Task: estimate the HISS result for Cs3CuF6 (P-1).
Answer: volume per atom 21 Å3/atom

Task: estimate the r²SCAN result for Be2Hg4TeSe5 (Cm) (-3% biaxial strain in the (001) plane).
Answer: volume per atom 25 Å3/atom

Q: What does GGA-PBEsol give for Ga$_7$P$_2$As$_4$Sb (R3m, No. 160)?
A: The volume per atom is 23 Å3/atom.

Task: estimate the HSE result for Cu2ZnGeTe4 (I-4) (-0.5% biaxial strain in the (110) plane).
Answer: volume per atom 27 Å3/atom

Task: estimate the GGA-PBEsol result for Ba4BiTe2I (I4/mmm).
Answer: volume per atom 43 Å3/atom

Q: What does BEEF-vdW give for Ta2MoCo (P4/mmm)?
A: The volume per atom is 16 Å3/atom.

Q: What does SevenNet-0 (machine-learned potential) give for InZnHf$_4$N$_2$ (P$\bar{6}$m2, No. 187)?
A: The volume per atom is 16 Å3/atom.

Q: What does r2SCAN+rVV10 give for AgCuB$_2$O$_4$ (C2, No. 5)?
A: The volume per atom is 11 Å3/atom.

Q: What does AM05 give for Ga$_3$In$_2$BSb$_6$ (Pmm2, No. 25)?
A: The volume per atom is 29 Å3/atom.

Task: estimate the PET-MAD-S 1.6+D3(BJ) (machine-learned potential) result for ZnAgCuSiSe$_4$ (I$\bar{4}$, No. 82).
Answer: volume per atom 22 Å3/atom

Task: estimate the GGA-PBEsol result for NiVNaAs$_2$ (I$\bar{4}$m2, No. 119).
Answer: volume per atom 18 Å3/atom

Q: What does SevenNet-0 (machine-learned potential) give for GaInCu$_2$Se$_3$S (P1, No. 1)?
A: The volume per atom is 23 Å3/atom.

Q: What does SCAN give for TaNaN$_2$ (R$\bar{3}$m, No. 166)?
A: The volume per atom is 12 Å3/atom.

Q: What does optPBE-vdW give for ZrTi$_2$S$_3$Se$_3$ (P3m1, No. 156) (at 2 gigapascals)?
A: The volume per atom is 21 Å3/atom.

Q: What does GGA-PBEsol give for PdCaO$_3$ (C2/m, No. 12)?
A: The volume per atom is 12 Å3/atom.

Task: estimate the r2SCAN+D3(BJ) result for Mo$_3$S$_2$SeTe$_3$ (Cm, No. 8).
Answer: volume per atom 22 Å3/atom

Q: What does GGA-PBEsol give for PtRh$_2$Zr$_2$Y (I4/mmm, No. 139)?
A: The volume per atom is 18 Å3/atom.

Q: What does GGA-PBEsol give for ZnMgLi$_2$ (Fm$\bar{3}$m, No. 225)?
A: The volume per atom is 16 Å3/atom.

Q: What does PET-OMAD-S (machine-learned potential) give for Zn$_3$Cd$_2$Se$_5$ (R3m, No. 160)?
A: The volume per atom is 25 Å3/atom.

Q: What does EAM (force field) give for body-centered cubic Mo (+1.5% [001] uniaxial strain)?
A: The volume per atom is 16 Å3/atom.
In the lab, unstrained Mo (Im-3m) shows a volume of 15.59 Å³/atom (diffraction).

Q: What does r²SCAN give for PdB (Cmcm, No. 63)?
A: The volume per atom is 10 Å3/atom.

Q: What does HSE give for CuRhCd$_4$ (I422, No. 97) (remark: doubtful)?
A: The volume per atom is 21 Å3/atom.

Task: estimate the GGA-PBEsol result for Au$_3$Ta (P4/mmm, No. 123).
Answer: volume per atom 17 Å3/atom

Q: What does BEEF-vdW give for Ta$_2$PtS$_4$Se$_2$ (C2/m, No. 12)?
A: The volume per atom is 22 Å3/atom.

Q: What does GGA-PBEsol give for CsRb2MnO4 (I-4)?
A: The volume per atom is 23 Å3/atom.

Q: What does r2SCAN+SOC give for AlZn$_4$Cu$_2$Si (P$\bar{6}$m2, No. 187)?
A: The volume per atom is 14 Å3/atom.

Q: What does GGA-PBEsol give for Ge$_3$Si (P3m1, No. 156) ((0001) biaxial strain, ε = +2%)?
A: The volume per atom is 23 Å3/atom.

Task: estimate the optPBE-vdW result for 4H-Ge (P63/mmc) (+3.6% biaxial strain in the (11-20) plane).
Answer: volume per atom 25 Å3/atom
Experimentally, unstrained Ge (Fd-3m) has a volume of 22.63 Å³/atom (298 K, diffraction).

Task: estimate the r²SCAN result for Li2ZnSnSTe3 (Cm).
Answer: volume per atom 28 Å3/atom

Q: What does r²SCAN give for CrRu3 (Pm-3m) (remark: doubtful: the cells may be in different spin or electronic states, so their differences needn't come from the stated change)?
A: The volume per atom is 13 Å3/atom.

Q: What does HSE give for Pb$_2$Co$_2$Sr (I4/mmm, No. 139)?
A: The volume per atom is 22 Å3/atom.

Task: estimate the WC result for GaInV$_4$C$_2$ (P$\bar{6}$m2, No. 187).
Answer: volume per atom 12 Å3/atom